DFT results

compound & space group & case & method & remark & result & experiment \\
\hline
tetragonal AlMg2AgTe4 & I-42m & Zn on the Al site & the study of a defect (r2SCAN+rVV10, against HSE06's band edges) & - & defect formation energy at mid-gap under the most favorable growth conditions 0.11 eV & - \\
Tm2Si9B36C & Cm & - & DFT (r2SCAN) & 4f levels left out & calculated E_gap 1.37 eV & - \\
La8Ga24Al4C & C2/m & no spin & DFT (r2SCAN) & - & heat of formation -0.51 eV per atom & - \\
tetragonal Mo8W & I4/mmm & (110) surface & DFT (r2SCAN) & - & surface energy σ 3.04 J m⁻² & - \\
orthorhombic Ag3AsS4 & Pmn21 & Mg interstitial & the study of a defect in DD-RSH-CAM (with r2SCAN's lattice and size correction) & - & E_C − E_D (DD-RSH-CAM) 0.87 eV; deepest defect level from the nearest band edge (DD-RSH-CAM) 0.87 eV & - \\
orthorhombic In4PdCe & Cmcm & - & r2SCAN+rVV10 & - & heat of formation -0.59 eV per atom & - \\
cubic Al12Si & Im-3 & - & DFT (r2SCAN) & - & shear modulus G 29 GPa; Young modulus 76 GPa & - \\
orthorhombic ZrPbO3 & Amm2 & - & r2SCAN0 & - & V/N 14.4 Å^3/atom & volume 14.36 Å³/atom (diffraction) \\